Benchmark for Na2UW2O10 (P-1)

Volume: calculated: r2SCAN meta-GGA 13.61 Å³/atom | experiment: 13.53 Å³/atom (diffraction)